First-principles data

- Mn2CoAl (space group F-43m), +1.5% biaxial strain in the (110) plane: GGA-PBEsol (remark: doubtful) net moment 0.50 μB per atom [experiment: unstrained Mn2CoAl (F-43m): saturation moment per atom = 0.515 μB (polycrystal, 5 K, SQUID VSM magnetisation)]
- ZnCdSe4 (space group P21/c): GGA-PBEsol lowest optical phonon at the zone centre (negative if imaginary) 37.01 cm⁻¹
- MgCd2SSe2 (space group P3m1): r2SCAN meta-GGA volume 21.3 Å³ per atom
- SrB2O3F2 (space group P31m): SevenNet-0 (machine-learned potential) elastic constant C44 32.23 GPa, Poisson's ratio (Hill average) 0.211, longitudinal speed of sound in a polycrystal 5.920 km/s, transverse speed of sound in a polycrystal 3.583 km/s, elastic Debye temperature 541.0 K
- C36H30N4 (space group P-1), at 2 GPa: rVV10 volume 8.5 Å³ per atom [experiment: C36H30N4 (P-1) at ambient pressure: volume = 10.29 Å³/atom (296 K, diffraction)]
- ordered Hf0.5Ti0.5Zr2Si2 (space group P4/m): r2SCAN meta-GGA (remark: doubtful) lattice constant c 3.730 Å
- SnPb4S3Se2 (space group I4/mmm): PET-OMat-S (machine-learned potential) shear modulus (Hill average) 24.04 GPa, Young's modulus (Hill average) 61.83 GPa, elastic constant C11 79.10 GPa, elastic constant C12 51.02 GPa, elastic constant C13 13.96 GPa, elastic constant C33 116.8 GPa
- CsRb2Ag3As2 (space group R-3m), -4.5% biaxial strain in the (0001) plane: GGA-PBEsol hole mass (harmonic mean over directions) 0.351 m_e, energy relative to the unstrained cell 17.27 meV/atom, mean in-plane stress, positive in tension -2.224 GPa